First-principles data

| formula | symmetry | system | functional | result | experimental value |
|---|---|---|---|---|---|
| YAgAl | #187 | - | r²SCAN | lattice constant a 4.609 Å; lattice constant c 7.055 Å; density 5.726 g/cm³; mean distance to the nearest neighbour 2.824 Å; shortest distance between two atoms 2.671 Å | - |
| bismuth pyrotitanate (Bi2Ti2O7) | #12 | (110) slab, 16.7 Å slab | vdW-DF3-opt2 | electron affinity 3.79 eV | - |
| Ba2SrTaO6 | #14 | substitutional potassium on the strontium site (K_Sr), 1-in-4 replacement | HSE06 | density of states within about 0.4 eV of the Fermi level 0.546 states/eV per atom | - |
| UCoGe | #62 | - | BEEF-vdW | net moment 0.48 μB per atom | saturation moment per atom = 0.02333 μB (orthorhombic TiNiSi-type, 2 K, magnetization) |